{"formula": "Te2Se", "sg": "R3m", "xc": "PET-OMat-S+D3(BJ) (machine-learned potential)", "volume [Å³/atom]": 29}
{"formula": "CrVO4-type AlPO₄", "xc": "GGA-PBEsol", "volume [Å³/atom]": 10, "experimental value": "AlPO4 (P3221): volume 12.88 Å³/atom (298 K, diffraction)"}
{"formula": "BaPdAgBiSb", "sg": "Pma2", "case": "at 4.5 GPa", "xc": "r²SCAN", "volume [Å³/atom]": 25}
{"formula": "C54 TiGe₂", "sg": "Fddd", "case": "biaxial ε_∥ = +0.5%, (010) plane", "xc": "GGA-PBEsol", "volume [Å³/atom]": 16, "experimental value": "unstrained TiGe2 (Fddd): volume 15.97 Å³/atom (diffraction)"}